Calculations on monoclinic Co3FeO8Zn4 [Cm] with PBE+U yield a largest spin moment on one atom of 3.710 μB. Calculations on orthorhombic AlGd2Ge3 [Pnma] with PBE+U yield a largest spin moment on one atom of 6.950 μB. Calculations on rhombohedral MnSe [R-3m] (biaxially strained by -1% in the (0001) plane) with PBE yield a largest spin moment on one atom of 4.042 μB, an energy relative to the unstrained cell of 1.735 meV/atom and a mean in-plane stress, positive in tension of -1.159 GPa. With PBE, we obtain for tetragonal C2Fe5Ga [I4/mcm] a largest spin moment on one atom of 1.970 μB. Calculations on monoclinic HgMnSe2 [Cm] (uniaxial strain ∥ [001]: +3%) with LDA+U yield a largest spin moment on one atom of 4.469 μB. With r2SCAN, we obtain for orthorhombic CrLuO3 [Pnma] (pressure: 6 GPa) (remark: not the ground state) a largest spin moment on one atom of 2.353 μB. Experiment gives CrLuO3 (Pnma) at ambient pressure an ordered moment of 2.51 μB (for Cr, 4.2 K). With PBE+U, we obtain for monoclinic KLiMn3O6 [C2] (pressure: 8 GPa) a largest spin moment on one atom of 3.770 μB. Calculations on VSnS4 [P3m1] (-0.5% biaxial strain in the (0001) plane) with LDA yield a largest spin moment on one atom of 0.986 μB. With r2SCAN, we obtain for orthorhombic CsF5RbV [Cmcm] a largest spin moment on one atom of 1.840 μB. With PBE+U, we obtain for tetragonal BiLiMn2O4 [P4/nmm] a largest spin moment on one atom of 4.520 μB. Calculations on cubic CaMnO3 with r2SCAN yield a largest spin moment on one atom of 2.651 μB. In experiments on CaMnO3 (perovskite, Pnma), the ordered moment is 2.7 μB (for Mn, 97% of Mn as Mn4+). Calculations on monoclinic Hg2Mn3O8 [C2/m] with PBE yield a largest spin moment on one atom of 2.746 μB. Calculations on rhombohedral N5V3Zr2 [R-3m] (-2.25% [0001] uniaxial strain, lateral dimensions fixed) with PBE (remark: doubtful) yield a largest spin moment on one atom of 0.000 μB. With PBE, we obtain for ilmenite NiO3Ti (biaxially strained by -1.2% in the (0001) plane) a largest spin moment on one atom of 1.523 μB, an energy relative to the unstrained cell of 3.761 meV/atom and a mean in-plane stress, positive in tension of -4.530 GPa. Measurements on unstrained NiO3Ti (R-3) find an ordered moment of 2.25 μB (for Ni). Calculations on Gd2Au2Ga6Si3 [I4mm] with PBE+U yield a largest spin moment on one atom of 6.930 μB. Calculations on CrFe3O6 [R3] with PBEsol yield a largest spin moment on one atom of 3.626 μB. With HSE06@PBE, we obtain for cubic Cs2F6MoNa [Fm-3m] (biaxially strained by +1.2% in the (111) plane) a largest spin moment on one atom of 2.462 μB. With r2SCAN, we obtain for orthorhombic Fe2O8PbSb3 [Ama2] a largest spin moment on one atom of 4.010 μB. Calculations on monoclinic CrLiO2 [C2/m] with PBEsol yield a largest spin moment on one atom of 2.550 μB. As measured, CrLiO2 (R-3m) has an ordered moment of 2.68 μB (for Cr, give or take 0.13). With PBE, we obtain for monoclinic CoCrP6Si6 [P21] a largest spin moment on one atom of 2.560 μB. Calculations on orthorhombic Gd5Ir2Zn4 [Pbam] with PBE+U yield a largest spin moment on one atom of 7.040 μB. Calculations on orthorhombic F4KNaNi [Fmm2] (biaxially strained by -1% in the (110) plane) with r2SCAN yield a largest spin moment on one atom of 1.702 μB, an energy relative to the unstrained cell of 1.101 meV/atom and a mean in-plane stress, positive in tension of -0.968 GPa. Calculations on orthorhombic F3FeLi [Cmc21] with r2SCAN yield a largest spin moment on one atom of 3.690 μB. With r2SCAN, we obtain for Na2Ni2Zn4O7 [P42/mnm] a largest spin moment on one atom of 1.650 μB. With HSE06, we obtain for tetragonal BrGdO [P4/nmm] (biaxially strained by -2% in the (001) plane) a largest spin moment on one atom of 6.847 μB. Calculations on tetragonal CoF2 [P42/mnm] (biaxially strained by +1.6% in the (001) plane) with PW91+U yield a largest spin moment on one atom of 2.745 μB. In experiments on unstrained CoF2 (rutile, P42/mnm), the ordered moment is 2.57 μB (powder, for Co, neutron diffraction). Calculations on cubic CuFe2O4 [Fd-3m] with PBEsol (remark: doubtful) yield a largest spin moment on one atom of 1.326 μB. With PBE, we obtain for tetragonal AlBi2O6Ru [P4/mmm] (remark: doubtful) a largest spin moment on one atom of 0.719 μB. Calculations on Mn2SSe [P4mm] (+1% biaxial strain in the (001) plane) with rVV10 yield a largest spin moment on one atom of 3.417 μB, an energy relative to the unstrained cell of 0.878 meV/atom and a mean in-plane stress, positive in tension of 0.664 GPa. With HSE06, we obtain for rhombohedral AlGa2GdO6 [R3] (at the lattice parameters of InGa2AlO6) a largest spin moment on one atom of 6.840 μB. With PBEsol, we obtain for monoclinic CdMnSSe [Cm] (biaxially strained by -1% in the (001) plane) a largest spin moment on one atom of 4.087 μB, an energy relative to the unstrained cell of 1.036 meV/atom and a mean in-plane stress, positive in tension of -0.651 GPa. Calculations on Pb2NiVO6 [C2/m] with PBE+U yield a largest spin moment on one atom of 1.780 μB.